Simulation summary

| Crystal | Symmetry | Case | Theory | Remark | Result | measured |
|---|---|---|---|---|---|---|
| trigonal In2AlGaSSe3 | P3m1, trigonal | substitutional germanium on the aluminum site (Ge_Al), 1 out of 4 | PBE+D3(BJ) | - | lattice constant a 3.861 Å; lattice constant c 16.33 Å; mean distance from the doped site to its 4 nearest neighbours 2.589 Å; change in volume per atom 1.157 % | - |
| rhombohedral ScInAl2O6 | R3, rhombohedral | - | PBE | - | hole mass (harmonic mean over directions) 2.115 m_e; shear modulus (Hill average) 95.26 GPa; Young's modulus (Hill average) 241.6 GPa; highest zone-centre vibration of the computed cell 665.5 cm⁻¹; energy of mixing from ScAlO3 and InAlO3 in the R3c structure 4.529 meV/atom; Poisson's ratio (Hill average) 0.268 | - |
| Ga2TeSe | - | substitutional cadmium on the gallium site (Cd_Ga) (next to 1 Ga and 3 Te) in a sheet, Cd doping level: 5.56% | r2SCAN | doubtful | work function 5.74 eV | - |
| rutile-type tungsten dioxide | - | - | PET-OMAD-S (machine-learned potential) | - | volume 11.0 Å³ per atom | WO2 (P21/c): volume 11.09 Å³/atom (diffraction) |
| anatase HfO2 | I41/amd | (001) surface, 7.8 Å film | r2SCAN | - | ionization potential 6.17 eV | - |
| PTaC2 | - | substitutional tin on the phosphorus site (Sn_P) (4-fold site) in a sheet, 1 out of 8 | optB88-vdW | doubtful | work function 5.70 eV | - |
| orthorhombic Fe3Ni2(001) | Immm, orthorhombic | 20.0-Å-thick slab | PBE | - | surface energy 2.19 J/m² | - |
| orthorhombic BC2N | Pmm2, orthorhombic | neutral vacancy on the carbon sublattice (V_C) (next to 2 B and 2 C), 32-atom supercell, referenced to the pure elements | PET-OMat-S (machine-learned potential) | - | formation energy 4.79 eV | - |
| hexagonal HfTaN2 | P-6m2, hexagonal | neutral vacancy on the nitrogen sublattice (V_N), 36-site supercell | PBEsol | - | density of states within about 0.4 eV of the Fermi level 0.354 states/eV per atom | - |
| rutile-type zirconia(001) | - | 8.1-Å-thick slab | HSE06@PBE | - | calculated band gap 4.97 eV | bulk ZrO2 (phase not stated): band gap 5.7 eV (approximate) |
| monoclinic Cr3Te4(110) | - | 3.7-Å-thick slab | SevenNet-0 (machine-learned potential) | - | surface energy 0.37 J/m² | - |
| TlGaSSe | - | substitutional cadmium on the thallium site (Cd_Tl) in a sheet, Cd doping level: 25% | r²SCAN+rVV10 | - | calculated widest gap near the Fermi level 0.884 eV; calculated gap between filled and empty levels 0.000 eV | - |
| MnP-type PdSn | - | - | PBEsol | - | volume 18.9 Å³ per atom | volume 18.74 Å³/atom (diffraction) |
| Hf3ZrS5Se3 | Cm | neutral Zr-on-Hf antisite (next to 5 S and 1 Se), 24-atom cell, from the pure elements | PBE+D3(BJ) | - | formation energy 0.02 eV | - |
| Si5GeAs3P3 | - | isolated sheet | PET-OMat-S (machine-learned potential) | - | energy of mixing from Ge2AsP and Si2AsP as such sheets 3.790 meV/atom | - |
| bcc strontium(110) | - | 16.5-Å-thick slab | PBEsol | - | mean distance to the nearest neighbour 3.984 Å; distance between the film's outermost nuclei 12.99 Å; shortest distance between two atoms 3.971 Å | - |
| zinc-blende titanium carbide | F-43m, cubic | - | HSE06 | - | calculated smallest direct gap 1.135 eV | - |
| orthorhombic PdSeS(100) | Pca2_1, orthorhombic | 8.8-Å-thick slab | WC | doubtful: it includes the strain energy of another functional's geometry | surface energy 0.46 J/m² | - |
| molybdenum trioxide-II | P2_1/m, monoclinic | isolated sheet, 2 monolayers | PBEsol | - | electron affinity 6.83 eV | MoO3 (Pnma): electron affinity 6.4 eV |
| orthorhombic Zn2SSe | Pmn2_1, orthorhombic | substitutional bromine on the sulfur site (Br_S), 1 out of 8 | PBEsol | - | lattice constant a 3.928 Å; lattice constant b 6.777 Å; lattice constant c 6.440 Å; mean distance from the doped site to its 4 nearest neighbours 2.654 Å; change in volume per atom 3.364 % | - |
| monoclinic Ni2Cu3(100) | C2/m, monoclinic | 7.2-Å-thick slab | PBEsol | - | density of states within about 0.2 eV of the Fermi level 1.267 states/eV per atom | - |
| Sc5AlN6 | C2/m | - | LDA | doubtful: it includes the strain energy of another functional's geometry | formation energy -2.21 eV per atom | - |
| TiCo3 | - | film with its surfaces parallel to the (111) planes, t ≈ 8 Å, outermost Co atoms replaced with Pt | r2SCAN | - | net magnetic moment 0.41 μB per atom | - |
| triclinic ScGaAl2O6 | P1, triclinic | - | PBEsol | - | volume 10.7 Å³ per atom | - |